Computed values

HSE06 gives barium aluminum niobate (Ba2AlNbO6) in Fm-3m (uniaxially strained by +2.4% along [111]) a calculated energy band gap of 4.39 eV.
SCAN gives NaScS2 in R-3m a calculated energy band gap of 2.08 eV.
WC gives CMo2 in P-3m1 a calculated energy band gap of 0.00 eV. When CMo2 (hexagonal, L'3 type, P63/mmc) is measured, the band gap is 0 eV (a metal, no gap).
r²SCAN50 predicts that NaBiSe2 in R-3m has a calculated energy band gap of 3.69 eV.
PBEsol predicts that ordered In0.4Ga0.2Al0.4N in R3m (uniaxially strained by +1% along [1-100]) has a calculated energy band gap of 0.77 eV.
HSE06 gives NbRh3Ga2 in P4/mmm a calculated energy band gap of 0.00 eV.
DD-r²SCANH predicts that Ca2AgO6I in R3 (uniaxial ε_[1-100] = +4.5%, ε_⊥ = 0) has a calculated energy band gap of 4.09 eV.
HISS gives Sn3Si7 in I-4m2 (at 1 GPa) (remark: doubtful) a calculated energy band gap of 0.24 eV.
HSE12s gives Be2Cd3STe4 in Imm2 a calculated energy band gap of 1.84 eV.
HSE06 gives Nb2Si3C5 in P3m1 a calculated energy band gap of 0.00 eV.
HISS predicts that TaVC2 in P4/mmm has a calculated energy band gap of 0.00 eV.
HSEsol+SOC predicts that RuAl in P4mm has a calculated energy band gap of 0.00 eV. In experiments on RuAl (Pm-3m), the band gap is 0 eV (metallic, no gap).
HSE06 gives Y6AlGaN2 in Fm-3m a calculated energy band gap of 0.00 eV.
r²SCAN+SOC gives CdCuOS in P4/nmm (+1.5% (100) biaxial strain, out-of-plane dimension fixed) a calculated energy band gap of 0.00 eV.
HSE06 predicts that Nb6MoPt in Pm-3 has a calculated energy band gap of 0.00 eV.
PBEsol gives ordered Si0.5Sn0.5 in P-6m2 (remark: doubtful: the gap is so narrow that the bands may be crossed or inverted) a calculated energy band gap of 0.06 eV.
HISS+SOC predicts that MoCuZn in P4mm (with the lattice vectors of MoIrZn) has a calculated energy band gap of 0.00 eV.
HSE06+SOC gives Cs2PuBrCl5 in Cm a calculated energy band gap of 2.76 eV.
r²SCANh predicts that LiGaSSe in I212121 ((010)-plane biaxial strain: -3%) has a calculated energy band gap of 3.85 eV.
r2SCAN predicts that VTaCB in P-6m2 (on the lattice of VTaCN) has a calculated energy band gap of 0.00 eV.
HSE06 gives TiV2Sb in Ama2 (on the lattice of TiNb2Sb) a calculated energy band gap of 0.00 eV.
HSE06 gives ZnPbO3 in R32 a calculated energy band gap of 1.13 eV.
HSE06 gives MgZr4InC2 in P-6m2 a calculated energy band gap of 0.00 eV.
r²SCAN+rVV10 gives Hf2CoPdGe2 in P3m1 a calculated energy band gap of 0.00 eV.